| crystal | space group | system | observed | theory | remark | result |
|---|---|---|---|---|---|---|
| ordered K0.6Na0.4Br | I4/mmm, tetragonal | - | - | MACE-MPA-0 (machine-learned potential) | - | B0 16 GPa |
| CaIrIn2 | Cmcm, orthorhombic | - | - | PET-MAD-S 1.6 (machine-learned potential) | without LO-TO splitting | ω_max(Γ) 192 cm-1 |
| B19 WIr | Pmma, orthorhombic | -1.2% uniaxial strain parallel to [001] | WIr (Pmma): a = 4.452, b = 2.76, c = 4.811 Å (on the paper's own axes) | DFT-r2SCAN | - | a 4.468 Å; unit-cell parameter b 2.775 Å; cell length c 4.769 Å; density 21.12 g/cm3; average nearest-neighbor distance ⟨dNN⟩ 2.725 Å; minimum first-shell coordination distance d_min of Ir 2.725 Å |
| Zr2Ru3Ni | R-3m, rhombohedral | - | - | BEEF-vdW | - | formation enthalpy -0.4 eV/atom |